* RuNi3Na2O8 (space group C2/m, monoclinic): r2SCAN+U (remark: the magnetic order is undecided) total magnetic moment per atom 0.37 μB/atom
* Mg4SiP4 (space group P-43m, cubic): r2SCAN heat of formation -0.35 eV per atom
* cubic potassium tantalate: HSE06 calculated smallest direct band-gap energy E_g,dir 4.25 eV; vs lab value: smallest direct gap 4.35 eV (single crystal, spectroscopic ellipsometry)
* TaRhO4 (space group I41md, tetragonal): r2SCAN shear modulus of elasticity 94 GPa, tensile modulus 250 GPa
* BaHfCl6 (space group F-43m): r2SCAN+rVV10 density 3.78 g cm⁻³, decomposition energy ΔE_d (compound minus competing phases) 43 meV per atom, cohesive energy (E_coh) 4.57 eV per atom
* V2KF6 (space group Ima2, orthorhombic): r2SCAN+rVV10 total magnetic moment per atom 0.56 μB/atom
* PtGdGeH (space group P-6m2, hexagonal): r2SCAN calculated bandgap energy 0.00 eV
* Ac2BiLiI6 (space group Cm, monoclinic): r2SCAN+D4 atomic volume 41.0 Å3/atom